Computed values

crystal & space group & system & functional & calculated E$_g$ (direct) [eV] & observed \\
\hline
ScNbO4 & C2/m & on the lattice of AlNbO4 & HSE06 & 5.512 & unstrained ScNbO4 (monoclinic wolframite-type, P2/c): band gap = 4.8 eV (powder, UV-vis diffuse reflectance) \\
tetragonal Cl$_4$Fr$_2$Pb & No. 139 & - & HSE06 & 3.451 & - \\